DFT results

r²SCAN+rVV10 predicts that CuZn in P-6m2 has a net magnetic moment of 0.00 μB per atom.
HSE06 predicts that Na3Bi4O4Cl7 in I4/mmm has a computed band gap of 3.21 eV.
r²SCAN+rVV10, harmonic gives tetragonal CdGa2SnP4 in I-4 a lowest optical phonon at Γ (negative if imaginary) by r2SCAN of 75 cm⁻¹, a highest phonon at Γ without the LO shift by r2SCAN of 379 cm⁻¹, a lowest phonon among the waves that double the cell (negative if imaginary) by r2SCAN of 58 cm⁻¹, a most imaginary phonon (negative, or 0 if there is none) by r2SCAN of 0 cm⁻¹, a top of the phonon spectrum by r2SCAN of 392 cm⁻¹ and a mean phonon frequency by r2SCAN of 226 cm⁻¹.
HSE06 gives high-temperature tetragonal NbO(PO4) a volume of 12.2 Å³ per atom. Experimentally, NbO(PO4) (P4/n) has a volume of 11.97 Å³/atom (diffraction).
HSE06 predicts that rhombohedral BeW6O12 in R-3 has a computed band gap of 2.77 eV.
r²SCAN+rVV10 predicts that tetragonal Ag2MgTe2 in P4_2/nmc has a density of 5.88 g/cm³, an energy above competing phases of 86 meV/atom and a cohesive energy of 3.01 eV/atom.
PBEsol gives cubic CaNbPd6 in Fm-3m a shear modulus of 86 GPa and a Young's modulus of 222 GPa.
r²SCAN+U predicts that FeB2O4 in I-42d has a shear modulus of 96 GPa and a Young's modulus of 245 GPa.
r²SCAN predicts that monoclinic Ra4PdPt4Cd in C2/m has a logarithmic mean energy of the phonons that couple in r2SCAN of 6.6 meV and a product of λ and the phonons' mean square energy in r2SCAN of 9 meV².
r²SCAN predicts that SrCaVMoO6 in Pc has a bulk modulus of 175 GPa.
TASK predicts that trigonal Ga3AlTeSe3 in P3m1 has a computed excess of the least direct gap over the band gap in TASK of 0.00 eV.
r²SCAN gives orthorhombic RuPo2 in Pnnm (remark: with spin-orbit coupling) an energy above competing phases of 65 meV/atom.
r²SCAN gives a (21-30)-oriented hexagonal LiB surface in P6_3/mmc a work function of 2.74 eV.
r²SCAN, for the best-conducting or the mean polarisation gives Nd3ON2 in P-3m1 a photon energy at which transitions between bands give an ε2 of 1 for the best-conducting or the mean polarisation of 0.43 eV and an energy of the lowest plasmon for the best-conducting or the mean polarisation of 1.98 eV.
Boltzmann equation in PET-OMat, on a structure that the potential relaxed and DFT didn't gives TiTaVO6 in P42nm (temperature: 300) a share of the lattice thermal conductivity that is tunnelling between modes at 300 K by the Boltzmann equation in a learned potential of 34.79 %, a share of the heat-carrying phonons' scattering that is by four-phonon collisions at 300 K by the Boltzmann equation in a learned potential of 18.3 %, a free path beyond which half of the heat is carried at 300 K by the Boltzmann equation in a learned potential of 6.2 nm, a lattice thermal conductivity along a at 300 K by the Boltzmann equation in a learned potential of 2.43 W/(m K), a lattice thermal conductivity along b at 300 K by the Boltzmann equation in a learned potential of 2.43 W/(m K) and a lattice thermal conductivity along c at 300 K by the Boltzmann equation in a learned potential of 3.01 W/(m K).
HSE06 gives cubic KBaSb in F-43m a computed least direct gap of 1.95 eV.